Computed values

* Sr$_{3}$FeN$_{3}$ (Cmcm, orthorhombic): r2SCAN single-crystal elastic constant C11 130 GPa, single-crystal elastic constant C12 43.0 GPa, single-crystal elastic constant C13 44.5 GPa, single-crystal elastic constant C22 148 GPa, single-crystal elastic constant C23 39.0 GPa, single-crystal elastic constant C33 159 GPa
* rocksalt yttrium monosulfide: r2SCAN single-crystal elastic constant C11 243 GPa, single-crystal elastic constant C12 29.0 GPa, single-crystal elastic constant C44 26.5 GPa [experiment: C11 = 250 GPa, C12 = 20 GPa, C44 = 30 GPa]
* Mn(SO$_{4}$)$_{2}$ (manganese(IV) sulfate) (R3, rhombohedral): r2SCAN+U single-crystal elastic constant C11 104 GPa, single-crystal elastic constant C12 13.8 GPa, single-crystal elastic constant C13 32.1 GPa, single-crystal elastic constant C33 87.4 GPa, single-crystal elastic constant C44 38.7 GPa, single-crystal elastic constant C14 -8.4 GPa
* CaY$_{3}$Al$_{2}$ (Pmma, orthorhombic): r2SCAN single-crystal elastic constant C11 94.3 GPa, single-crystal elastic constant C12 18.9 GPa, single-crystal elastic constant C13 21.6 GPa, single-crystal elastic constant C22 103 GPa, single-crystal elastic constant C23 41.1 GPa, single-crystal elastic constant C33 99.0 GPa